{"compound": "Ti₅Ni₂Cd₂", "space_group": "I4/mmm, No. 139", "method": "r2SCAN meta-GGA", "E_f [eV per atom]": -0.20}
{"compound": "Li₂SnGeS₄", "space_group": "Cm, No. 8", "method": "r2SCAN meta-GGA", "E_f [eV per atom]": -0.88}
{"compound": "MgSO₄", "space_group": "Pnma, No. 62", "method": "r2SCAN meta-GGA", "E_f [eV per atom]": -2.12, "lab value": "formation enthalpy -1290 kJ/mol (powder, 298.15 K, HCl solution calorimetry by Ko and Daut)"}
{"compound": "Re₃N", "space_group": "P6₃/mmc, No. 194", "method": "r2SCAN meta-GGA", "E_f [eV per atom]": 0.09}